1. moganite (SiO$_{2}$) (space group C2/c), -1.5% (100) biaxial strain: non-SCC DFTB (tight binding) energy relative to the unstrained structure 0.622 meV per atom, half-trace of the in-plane stress tensor (compression negative) -0.546 GPa
2. CaPbSe2 (space group P4/mmm): DFT-r2SCAN ρ 6.000 g/cm^3, mean distance to the closest neighbouring atom 3.038 angstrom, lattice constant a 4.296 angstrom, lattice parameter c 6.075 angstrom, average of the 6 shortest interatomic distances from the Pb site 3.038 angstrom
3. MnFe2Al3 (space group Cmmm): DFT-r2SCAN average volume per atom 13.1 Å^3/atom
4. W$_{2}$GaP (space group P4mm), with the lattice vectors of W$_{2}$SiP: SOGGA11 DOS within ~0.2 eV of E$_{F}$ 0.290 states/eV per atom, mean Fermi speed 3.554 10⁵ m/s
5. Ta$_{3}$Rh$_{5}$ (space group Cmmm): HISS DOS within ~0.4 eV of E$_{F}$ 0.404 states/eV per atom
6. hexagonal LiIBr2 (space group #194): TASK computed smallest valence-to-conduction band gap at the same k-point 1.472 eV
7. MgZn$_{2}$O$_{3}$ (space group I4/mmm), +2.25% (001) biaxial strain: r2SCAN-L energy relative to the unstrained structure 5.543 meV per atom, half-trace of the in-plane stress tensor (compression negative) 4.550 GPa
8. La$_{2}$Ge$_{2}$Te (space group R-3m): PET-OMAD-S (machine-learned potential) G$_{H}$ 15.93 GPa, polycrystalline Young's modulus (Hill) 43.78 GPa, C$_{11}$ 77.80 GPa, C$_{12}$ 52.19 GPa, C$_{13}$ 43.72 GPa, C$_{33}$ 88.03 GPa
9. MgGeN$_{2}$ (space group R3m): DFT-PBEsol (remark: doubtful: the gap is so narrow that the bands may be inverted) electron effective mass 0.10 m_0
10. GaAl$_{2}$N$_{3}$ (space group P4/nmm), pressurized to 20 GPa: DFT-PBEsol computed smallest valence-to-conduction band gap at the same k-point 2.960 eV [experimental value: GaAl2N3 (alloy, P63mc): band gap 4.87 eV (film, optical transmittance and reflectance)]
11. MgLu$_{2}$Ag (space group Fm-3m): DFT-r2SCAN (remark: doubtful: two programs disagree under PBEsol) electron-phonon coupling strength λ 0.420
12. In$_{2}$Al$_{2}$NSb$_{3}$ (space group P3m1): DFT-r2SCAN lattice constant a 4.222 angstrom, lattice parameter c 14.04 angstrom, ρ 5.079 g/cm^3, mean distance to the closest neighbouring atom 2.487 angstrom
13. PdAl2 (space group Fm-3m): DFT-r2SCAN lowest zone-center optical phonon frequency (negative if imaginary) 241.0 cm⁻¹
14. Nb$_{2}$W$_{5}$ (space group R-3m): DFT-PBEsol lowest zone-center optical phonon frequency (negative if imaginary) 140.3 cm⁻¹
15. tetragonal Hf8CuRuRh2 (space group #139): DFT-PBEsol bulk modulus B$_{0}$ 155 GPa
16. InAlTe2 (space group C2/m): DFT-r2SCAN average of the 2 shortest interatomic distances from the Te site 2.630 angstrom